Simulation summary

When Na₄LiCoS₄ (I222, No. 23) is calculated with DFT-r2SCAN, the calculated least direct gap is 0.55 eV.
We ran DFT-HSE06 on BaW₂O₇ (R-3m, No. 166) and found that its calculated least direct gap is 6.10 eV and its density is 3.34 g/cm³.
We ran DFT-r2SCAN on KLaTcO₄ (C2/m, No. 12) and found that its calculated least direct gap is 1.59 eV.
When AuPSe (R-3, No. 148) is calculated with DFT-HSE06, the calculated least direct gap is 1.82 eV.
When NaFeO2 (C2/c) is calculated with r2SCAN+U, the calculated least direct gap is 3.51 eV.
We ran DFT-HSE06 on ScMgGa (F-43m) and found that its calculated least direct gap is 0.55 eV.
We ran DFT-HSE06 on MgPuO₂(OH)₄·2H₂O (I4, No. 79) and found that its calculated least direct gap is 3.53 eV and its density is 4.39 g/cm³.
We ran r2SCAN+rVV10 on IrSeI (P6₃mc, No. 186) and found that its calculated least direct gap is 1.06 eV.
We ran r2SCAN+D4 on cinnabar HgTe and found that its calculated least direct gap is 0.97 eV. Experimentally, HgTe (F-43m) has a band gap of 0 eV (a semimetal, at an unstated temperature).
When LiTmF4 (P4/nbm) is calculated with DFT-HSE06 (remark: 4f levels left out), the calculated least direct gap is 10.01 eV.
We ran DFT-r2SCAN on LiAlSiO₄ (R3, No. 146) and found that its calculated least direct gap is 5.33 eV.
When Li₂InAlS₄ (I-4, No. 82) is calculated with DFT-HSE06, the calculated least direct gap is 4.08 eV.